Computed values

Formula	Symmetry	Case	Theory	Remark	ΔHf [eV atom⁻¹]	measured
Ir2PtNi	Cmcm	-	DFT-r2SCAN	-	0.11	-
W2CoNi2Si4	P3m1	-	SOGGA11	-	-0.01	-
TlNa2AgO2	I4/mmm	-	MS0	-	-0.89	-
Zn4SbP3I4	Cm	-	r²SCAN+D3(BJ)	-	-0.51	-
Ti5FeZn4	P4/mmm	-	DFT-r2SCAN	doubtful	-0.23	-
Sn3Se2Te	P-3m1	started as P3m1	DFT-HSE06	doubtful: it includes the strain energy of another functional's geometry	-0.35	-
Ca2Y3LuO8	Cm	-	MACE-MPA-0 (machine-learned potential)	-	-3.49	-
zirconium oxide (ZrO2)	P3121	-	TPSS	doubtful: it includes the strain energy of another functional's geometry	-3.21	ZrO2 (P21/c): formation enthalpy = -1101 kJ/mol (at 298.15 K)
SbSe2	C2/m	started as C2/m	r²SCAN+rVV10	doubtful: it includes the strain energy of another functional's geometry	-0.24	-
RbKGe2H6	Pm	-	PET-OMat-S (machine-learned potential)	-	-0.15	-
CoNi2CuSn4	P3m1	-	DFT-HSE06	doubtful: it includes the strain energy of another functional's geometry	-0.06	-
TiWO4	C2/m	-	DFT-r2SCAN	-	-2.54	-
CeAsSb	P4/nmm	-	SevenNet-0 (machine-learned potential)	-	-0.95	-
MoW7	P4/mmm	-	PET-OMat-S (machine-learned potential)	-	-0.01	-
CoPt	P4/nmm	-	DFT-r2SCAN	-	-0.09	CoPt (P4/mmm): formation enthalpy = -25 kJ/mol (thermochemical compilation)
C5H8F4N2O	C2/c	-	DFT-r2SCAN	doubtful: it includes the strain energy of another functional's geometry	-0.26	-